DFT results

compound; space group; system; method; remark; result; measured
PNbO4; Cmmm; -; PET-OMat-S (machine-learned potential); -; volume 9.9 Å³/atom; -
GeSe; -; two-dimensional crystal, uniaxial strain εyy = -1.6%, y in-plane and ⊥ shortest lattice vector; LAK; -; electron effective mass 0.33 m_e; -
Co3Al4; C2/m; -; DFT (PBE); -; mean distance from the Co site to its first shell of neighbours 2.452 Å; -
ordered In₀.₂₅Ga₀.₇₅Se₀.₅S₀.₅; No. 156; -; PBE+D3(BJ); -; "hole mass (harmonic mean over directions) 0.295 m_e; shear modulus (Hill average) 18.64 GPa; Young's modulus (Hill average) 46.79 GPa; elastic constant C11 90.54 GPa; elastic constant C12 25.67 GPa"; -
Ba₂TiSnO₆; No. 123; biaxial ε∥ = -3%, (110) plane; PET-OMat-S (machine-learned potential); -; "energy relative to the unstrained cell 26.51 meV/atom; mean in-plane stress, positive in tension -10.75 GPa"; -
ordered Zr₀.₂₅Ti₀.₇₅O₂; No. 8; under an applied pressure of 20 GPa; hybrid DFT (HSE06); -; calculated band gap 3.94 eV; -
PtSe₂; -; two-dimensional crystal, +1% equibiaxial in-plane strain; DFT (PBEsol); -; calculated smallest direct gap 1.393 eV; -
Li₂SnO₂; No. 164; -; DFT (PBEsol); -; calculated smallest direct gap 1.114 eV; -
AgFeOTe; R3m; -; PET-OMat-S (machine-learned potential); "not the ground state; without LO-TO splitting"; highest zone-center phonon 477 cm-1; -
ordered Ga₀.₇₅Al₀.₂₅Te₀.₁₂₅Se₀.₈₇₅; No. 156; biaxial ε∥ = +1%, (101̄0) plane; PBEsol+D3(BJ); doubtful; electron effective mass 0.45 m_e; -
HfSi₇C₈; No. 6; -; PET-OMAD-S (machine-learned potential); -; lowest optical phonon at the zone centre (negative if imaginary) 88.54 cm⁻¹; -
Mg₂Ag₃Zn; No. 166; -; MACE-MPA-0 (machine-learned potential); -; bulk modulus 69 GPa; -
SnMoSe₄; No. 187; -; rev-vdW-DF2; -; volume 23.0 Å³/atom; -
LiAgIn₂S₄; No. 82; -; PET-OMAD-S (machine-learned potential); -; volume 23.1 Å³/atom; -
VSiC₂; No. 156; -; DFT (PBEsol); -; formation energy -0.01 eV/atom; -
Ga₂AlN₃; No. 156; +4.5% shear deformation between [11̄00] and [0001]; WC; -; calculated band gap 2.10 eV; Ga2AlN3 (alloy, P63mc): band gap = 4.09 eV (film, photoluminescence peak)
ordered Ga₀.₂₅Al₀.₇₅N; No. 156; -; DFT (PBEsol); -; static dielectric constant 9.0; -
TiVO4; Imm2; -; HSE06+D3(BJ)-ATM; -; magnetic moment 0.17 μB/atom; -
ScN; No. 194; +3.38% shear deformation between [0001] and [11̄00]; hybrid DFT (HSE06); -; calculated band gap 1.42 eV; unstrained ScN (rock salt, Fm-3m): band gap = 1.2 eV (ARPES)
GeBiSbS₄; No. 119; -; DFT (PBEsol); -; calculated band gap 0.00 eV; -
B20 NiSi; P213; -; SevenNet-l3i5 (machine-learned potential); without LO-TO splitting; highest zone-center phonon 329 cm-1; NiSi (Pnma): highest zone-centre phonon = 398 cm⁻¹ (film, Raman scattering at room temperature)
Ta₄Cr₂N₃; No. 12; -; DFT (r2SCAN); -; magnetic moment 0.39 μB/atom; -
LuInN2; P4/mmm; -; MACE-MPA-0 (machine-learned potential); -; "shear modulus (Hill average) 124.7 GPa; Young's modulus (Hill average) 303.6 GPa; elastic constant C11 377.8 GPa; elastic constant C12 65.21 GPa; elastic constant C13 99.64 GPa; elastic constant C33 326.8 GPa"; -
Fe4PtNi3; Cmmm; +2% uniaxial strain along [010]; MACE-MPA-0 (machine-learned potential); -; volume 12.2 Å³/atom; -
TaNbS₅; No. 6; -; DFT (PBE); -; formation energy -0.61 eV/atom; -
1T-HfSe₂; -; biaxial ε∥ = -0.8%, (0001) plane; PET-OMAD-S+D3(BJ) (machine-learned potential); -; volume 22.2 Å³/atom; -
Ca₇MnIr₂O₁₂; No. 155; -; DFT (r2SCAN); -; largest spin moment on one atom 4.360 μB; -
TaSF₂; No. 123; biaxial ε∥ = -1%, (001) plane; DFT (r2SCAN); -; "density of states within about 0.2 eV of the Fermi level 0.431 states/eV per atom; mean Fermi velocity 5.323 10⁵ m/s"; -
TiNi₄Al; No. 216; (001) in-plane biaxial strain of -2.4%, no out-of-plane cell relaxation; MEAM (force field); -; "energy relative to the unstrained cell 18.36 meV/atom; mean in-plane stress, positive in tension -10.61 GPa"; -
ZrTi₄Nb₃N₈; No. 160; -; DFT (LDA); -; formation energy -1.86 eV/atom; -
PbSb₂O₆; No. 166; under an applied pressure of 1.5 GPa; DFT (PBE); -; calculated band gap 2.28 eV; PbSb2O6 (P-31m) at ambient pressure: band gap = 3.54 eV (powder, UV-vis diffuse reflectance)
AlB2-type ZrB₂; -; -; DFT (PBEsol); -; bulk modulus 251 GPa; bulk modulus = 215 GPa (AlB2 type)